DFT results

cobalt chloride (CoCl2) (#12) (cell parameters taken from MnCl2) was studied in DFT-LDA, where its magnetic moment equals 0.00 μB per atom.
Within GGA-PBE, RbNaH2O2 (Pm) is found to have a calculated bandgap of 2.53 eV.
Within LDA+SOC, In3SbP2 (#119) ((110) biaxial strain, ε_∥ = -1.5%, ε_⊥ = 0) is found to have a total energy per atom referenced to zero strain of 5.293 meV/atom and a ⟨σ_∥⟩ (tension positive) of -2.124 GPa.
Within DFT-LDA, Zn3SSeTe (P3m1) is found to have a V/N of 22.9 Å³ per atom.
B2 CuZn was studied in PET-OMat-S (machine-learned potential), where its V/N equals 13.0 Å³ per atom. As measured, it has a volume of 12.77 Å³/atom (diffraction).
Ru4Ge3Pb (R3) was studied in HSE (remark: doubtful: the step to a band edge, which was taken from another method's bands, may not hold here), where its calculated minimum vertical band gap equals 0.455 eV.
Mg3ZnSe4 (#8) was studied in AM05 (remark: doubtful: it includes the strain energy of another functional's geometry), where its ΔE_f equals -1.04 eV per atom.
Pb4S3Te (#8) was studied in GGA-PBEsol, where its density equals 6.543 g cm⁻³, its average distance from each atom to its closest neighbor equals 2.836 Å, its a-axis lattice constant equals 15.56 Å, its b equals 4.505 Å, its unit-cell parameter c equals 9.736 Å and its angle β between the conventional lattice vectors a and c equals 128.5 deg.
MgZnO2 (Pm) was studied in HSE06@PBE, where its calculated minimum vertical band gap equals 3.560 eV. Measurements on MgZnO2 (alloy, P63mc) find a band gap of 4.5 eV (film).
Within GGA-PBE, half-Heusler MnPtSn (#216) is found to have a magnetic moment of 1.22 μB per atom. In the lab, MnPtSn (F-43m) shows a saturation moment per atom of 1.17 μB (C1b).
An isolated sheet of vanadium ditelluride (VTe2) (biaxially strained in plane by +1%) was studied in HSE, where its calculated bandgap equals 0.00 eV.
Mg2SSe (#8) was studied in SCAN, where its average electron effective mass equals 0.25 m_e.
Within MACE-MPA-0 (machine-learned potential), ScZn2SbO6 (#225) is found to have a V/N of 12.6 Å³ per atom.
NaTmO2 (#141) ((001) plane strained biaxially by +1.5%) was studied in GGA-PBE, where its a-axis lattice constant equals 4.654 Å, its unit-cell parameter c equals 10.14 Å, its density equals 6.772 g cm⁻³, its average distance from each atom to its closest neighbor equals 2.289 Å, its minimum first-shell coordination distance d_min of Tm equals 2.272 Å and its longest Tm–X distance (X = first-shell neighbor) equals 2.342 Å.
RuPdNi2Ge4 (Pm) (-0.75% biaxial strain in the (001) plane) was studied in r²SCAN, where its V/N equals 14.3 Å³ per atom.
L12 Pt3Sn was studied in PET-OMAD-S (machine-learned potential) (remark: without LO-TO splitting), where its highest phonon wavenumber at q = 0 (without LO–TO splitting) equals 171 cm⁻¹.
Within PBEsol+D3(BJ), Cd6S4SeTe (#156) (remark: doubtful: it includes the strain energy of another functional's geometry) is found to have a ΔE_f of -0.54 eV per atom.
Ni3Cu3Sn2 (#166) (at 15 GPa) was studied in GGA-PBE, where its V/N equals 12.6 Å³ per atom.
Cd5ZnS5Se (P3m1) was studied in GGA-PBE, where its bulk modulus equals 53 GPa.
An isolated sheet of BiInSeTe2 was studied in revPBE, where its calculated bandgap equals 0.79 eV.
GaAlAsSb (R3m) was studied in PBE+SOC, where its calculated minimum vertical band gap equals 0.391 eV.
BePdF6 (#148) ((0001) biaxial strain, ε_∥ = -3.6%, ε_⊥ = 0) was studied in GGA-PBE (remark: doubtful), where its average electron effective mass equals 3.22 m_e.
Within optB88-vdW, Ruddlesden–Popper Ba3Zr2O7 (under +4.5% shear between [110] and [001]) is found to have an average electron effective mass of 0.53 m_e.
Within GGA-PBE, NiMo2 (#225) is found to have a mean density of states in a window of roughly ±0.2 eV centred on E_F of 1.328 states/eV per atom and a Fermi velocity averaged over the Fermi surface of 3.486 10⁵ m/s.
PbFCl-type zirconium oxysulfide was studied in GGA-PBEsol, where its directionally averaged hole effective mass (harmonic mean) equals 0.468 m_e.
Within GGA-PBE, an isolated sheet of InGe2SbS5 (remark: doubtful) is found to have an ionization potential (IP) of 6.25 eV.
ZrSn3S8 (#12) was studied in PBE+D3(BJ), where its a-axis lattice constant equals 23.89 Å, its b equals 3.655 Å, its unit-cell parameter c equals 6.370 Å, its density equals 4.341 g cm⁻³, its average distance from each atom to its closest neighbor equals 2.569 Å and its angle β between the conventional lattice vectors a and c equals 104.5 deg.
Within CHGNet 0.3.0 (machine-learned potential), HfZrSi2 (P21/m) (-0.5% biaxial strain in the (001) plane) is found to have a total energy per atom referenced to zero strain of 0.319 meV/atom and a ⟨σ_∥⟩ (tension positive) of -0.588 GPa.
Within rev-vdW-DF2, MoReSe4 (#187) (at 1.5 GPa) is found to have a V/N of 19.6 Å³ per atom.
Within GGA-PBE, an isolated sheet of MoSeTe (biaxially strained in plane by +2.4%) is found to have a softest optical mode frequency at q = 0 (negative if unstable) of 131.3 cm⁻¹.
Within GGA-PBEsol, InAlPAs (Pmm2) (+2% uniaxial strain along [100]) is found to have a V/N of 24.2 Å³ per atom.
Within GGA-PBEsol, tetragonal barium titanate ((100) plane strained biaxially by -3%) is found to have a calculated minimum vertical band gap of 2.015 eV. Measurements on unstrained BaTiO3 (tetragonal, P4mm) find a smallest direct gap of 3.05 eV (single crystal, 298 K, from k^2 extrapolation, optical absorption edge).